DFT results

Compound, Space group, System, Theory, Theoretical widest gap in the density of states around E_F [eV], Theoretical energy separation between the highest filled and lowest empty states [eV], measured
TaNbN2, Imm2, "Zr substituting for Nb, 11.1% Zr", PBEsol, 0.399, 0.000, -
MgCdTe2, Pmc21, -, r²SCAN+D4, 2.107, 2.107, -
ilmenite-type ZnSnO3, R-3, "Ta substituting for Sn, 12.5% Ta", r²SCAN-L, 1.901, 0.000, "undoped ZnSnO3 (R-3): optical gap = 3.7 eV (at an unstated temperature, by optical absorption)"
titanium tin sulfide (TiSn2S6), -, 2D slab, HSE06, 1.459, 1.459, -